Calculated properties

Calculations on Sr4Ca2SnGeSe8 in C2/m with PBEsol yield an atomic volume of 27 A^3/atom.

Calculations on intermetallic Ca2Ni2GaSn3 in Cm (at 0.5 GPa) with r2SCAN yield an atomic volume of 20 A^3/atom.

With BLYP, we obtain for Pd2AsTe in P-6m2 an atomic volume of 22 A^3/atom.

With r2SCAN, we obtain for NbPt6Sn in P4/mmm an atomic volume of 16 A^3/atom.

Calculations on intermetallic MgCdY6Zn4 in P4/mmm with r2SCAN yield an atomic volume of 24 A^3/atom.

Calculations on In2SnCl4 in C2/m with PET-OMat-S (machine-learned potential) yield an atomic volume of 36 A^3/atom.

Calculations on the zirconium ruthenium iron silicide ZrRuFeSi in F-43m with optPBE-vdW yield an atomic volume of 14 A^3/atom.

Experiment gives MnFe2Si (Fm-3m) a volume of 10.92 Å³/atom (diffraction). With PBEsol, we obtain for Heusler MnFe2Si an atomic volume of 11 A^3/atom.